First-principles data

Crystal  Symmetry  observed  Method  Shear modulus [GPa]  Young's modulus [GPa]
CaNi₃  R3̄m, rhombohedral  -  LDA  61  160
VSb₃C₈N₈H₂₀F₂₄  P1, triclinic  -  r²SCAN+rVV10  10  25
LiAlTe₂  I4̄2d, tetragonal  -  r²SCAN+rVV10  14  37
KSrFe₄As₄  P4/mmm, tetragonal  -  r2SCAN  27  67
Fe₃GaSi₂  P3̄m1, trigonal  -  PBEsol  129  330
Sc₃BC₃  C2/m, monoclinic  -  r2SCAN  50  134
Fe₃Ni₈  P4/mmm, tetragonal  -  r2SCAN  105  271
Ti₅Si₄  P4₁2₁2, tetragonal  Young's modulus 241 GPa (polycrystal, nanoindentation at 50 mN)  r2SCAN  102  250
Ba2OTe  P4/nmm  -  r2SCAN  17  44
La2GeS  R-3m  -  r²SCAN+rVV10  37  94
A15 V₃Ni  -  -  r²SCAN+rVV10  107  275
Sc₂AsSe  P6₃/mmc, hexagonal  -  PBEsol  58  144